{"compound": "rock-salt CaSe", "space_group": "Fm-3m", "method": "HSE06@PBE", "theoretical VBM–CBM gap [eV]": 3.1, "experiment": "band gap 3.85 eV (NaCl structure, 2 K, indirect, X-Gamma)"}
{"compound": "zinc-blende boron nitride", "method": "GW (G0W0 from PBEsol)", "theoretical VBM–CBM gap [eV]": 6.0, "experiment": "band gap 6.4 eV (cubic)"}
{"compound": "rutile germanium oxide", "space_group": "P4₂/mnm, no. 136", "method": "GW (G0W0 from PBE)", "theoretical VBM–CBM gap [eV]": 3.6, "experiment": "band gap 4.68 eV (rutile)"}
{"compound": "AuIn₂Sn", "space_group": "P6̄m2, no. 187", "method": "PBEsol", "theoretical VBM–CBM gap [eV]": 0.0}
{"compound": "half-Heusler MgNiSb", "space_group": "F4̄3m, no. 216", "method": "r2SCAN", "theoretical VBM–CBM gap [eV]": 0.0}
{"compound": "NaNCO", "space_group": "R3m, no. 160", "system": "(0001) plane strained biaxially by +0.75%", "method": "PBE0@PBE", "theoretical VBM–CBM gap [eV]": 6.7}
{"compound": "B2 rubidium chloride", "system": "fixed CsCl cell", "method": "PBEsol0", "theoretical VBM–CBM gap [eV]": 6.5, "experiment": "unstrained RbCl (rocksalt, Fm-3m): band gap 8.2 eV (80 K, direct, Γ15(3/2)-Γ1 interband threshold, optical absorption)"}
{"compound": "Al2InN3", "space_group": "P-3m1", "method": "GW (G0W0 from PBE)", "theoretical VBM–CBM gap [eV]": 3.6}
{"compound": "NbP (niobium monophosphide)", "space_group": "I4₁md, no. 109", "system": "under 3 GPa", "method": "LDA", "theoretical VBM–CBM gap [eV]": 0.0, "experiment": "NbP (non-centrosymmetric tetragonal, I41md) at ambient pressure: band gap 0 eV (metallic, no gap)"}
{"compound": "AuCuAl₂", "space_group": "P3m1, no. 156", "method": "WC", "theoretical VBM–CBM gap [eV]": 0.0}
{"compound": "Al₂BAs₃", "space_group": "I4̄m2, no. 119", "system": "fixed Al₂BP₃ cell", "method": "r2SCAN", "theoretical VBM–CBM gap [eV]": 0.9}
{"compound": "ordered AlP₀.₅Sb₀.₅", "space_group": "P4̄m2, no. 115", "method": "PBEsol", "theoretical VBM–CBM gap [eV]": 0.5}
{"compound": "rock-salt barium monoselenide", "space_group": "Fm3̄m, no. 225", "system": "under 3 GPa", "method": "LDA", "theoretical VBM–CBM gap [eV]": 1.6, "experiment": "BaSe (Fm-3m) at ambient pressure: band gap 3.7 eV"}
{"compound": "Ga₂AlP₂Sb", "space_group": "I4̄m2, no. 119", "method": "TPSS", "theoretical VBM–CBM gap [eV]": 0.6}
{"compound": "SrGaSnH", "space_group": "P3m1", "method": "HSE06@PBE", "theoretical VBM–CBM gap [eV]": 0.9}
{"compound": "LiPd₇", "space_group": "Fm3̄m, no. 225", "method": "PBE", "theoretical VBM–CBM gap [eV]": 0.0}
{"compound": "Ti₂NbCN₂", "space_group": "I4mm, no. 107", "system": "fixed Hf₂NbCN₂ cell", "method": "AM05", "theoretical VBM–CBM gap [eV]": 0.0}
{"compound": "zinc-blende ZnTe", "method": "RPBE", "theoretical VBM–CBM gap [eV]": 1.0, "experiment": "band gap 2.39 eV (2 K)"}
{"compound": "Sc₂AlN₃", "space_group": "P3̄m1, no. 164", "system": "(101̄0) plane strained biaxially by +3%", "method": "PBE0", "theoretical VBM–CBM gap [eV]": 2.2}
{"compound": "cubic boron monophosphide", "system": "+1.6% strain applied along the [001] axis", "method": "PBEsol", "theoretical VBM–CBM gap [eV]": 1.0, "experiment": "unstrained BP (zinc blende, F-43m): band gap 2.0 eV"}
{"compound": "ZrSiC₂", "space_group": "R3m, no. 160", "system": "under 10 GPa", "method": "r2SCAN", "theoretical VBM–CBM gap [eV]": 1.2}
{"compound": "half-Heusler ScNiSb", "method": "GW (G0W0 from PBE)", "theoretical VBM–CBM gap [eV]": 0.7, "experiment": "band gap 0.38 eV (Arrhenius fit of resistivity)"}
{"compound": "wurtzite aluminium nitride", "system": "(0001) plane strained biaxially by -1.2%", "method": "r²SCAN+D4", "theoretical VBM–CBM gap [eV]": 5.3, "experiment": "unstrained AlN (wurtzite, P63mc): band gap 6.2 eV (298 K)"}
{"compound": "ZrTaGe₂", "space_group": "R3̄m, no. 166", "method": "PBEsol", "theoretical VBM–CBM gap [eV]": 0.0}